Calculations on the (010) Al2CoPt surface (Pmc2_1) (20.6 Å film) with r2SCAN meta-GGA yield a computed energy band gap of 0.00 eV.
With HSE06@PBE, we obtain for the (001) surface of ZrGeO4 (I41/a) (13.2 Å film) a computed energy band gap of 5.91 eV.
Calculations on the (110) half-Heusler GePtTi surface (F-43m) (8.4 Å film) with HSE06 hybrid DFT (remark: doubtful: the step to a band edge, which was taken from another method's bands, may not hold here) yield a computed energy band gap of 0.26 eV.
Calculations on the (111) fcc gold surface (11.7 Å film) with DFT-LDA yield a computed energy band gap of 0.00 eV. Measurements on bulk Au (Fm-3m) find a band gap of 0 eV (a metal, no gap).
Calculations on the (001) surface of rock-salt RbCl (Fm-3m) (6.5 Å film) with r²SCAN+D3(BJ) yield a computed energy band gap of 5.57 eV. When bulk RbCl (NaCl type, Fm-3m) is measured, the band gap is 8.2 eV.
With r2SCAN meta-GGA, we obtain for ordered PbS0.5Se0.5 (R-3m) a computed energy band gap of 0.68 eV. Experiment gives PbS0.5Se0.5 (alloy, Fm-3m) a band gap of 0.33 eV (300 K).
Calculations on the (110) rutile-type silicon(IV) oxide surface (12.0 Å film) with PW91 yield a computed energy band gap of 3.95 eV. Experiment gives bulk SiO2 (P42/mnm) an optical gap of 8.75 eV (single crystal, 290 K, optical absorption threshold).
Calculations on the (11-20) ordered CdS0.5Se0.5 surface (R3m) (6.3 Å film) with HSE06@PBE yield a computed energy band gap of 2.45 eV.
With DFT (PBEsol), we obtain for the (100) surface of HfGeO4 (Cmmm) (12.9 Å film) a computed energy band gap of 1.00 eV.
With DFT-LDA, we obtain for the (010) AlCu2Ti3 surface (Pmmn) (8.3 Å film) a computed energy band gap of 0.00 eV.
Calculations on a sheet of InGaSe2 (P-3m1) (2 layers) with HSE06@PBE yield a computed energy band gap of 1.76 eV.
Calculations on Tl3AsSe3 (R3m) with LAK yield a computed energy band gap of 1.26 eV. Measurements on it find a band gap of 1.3 eV.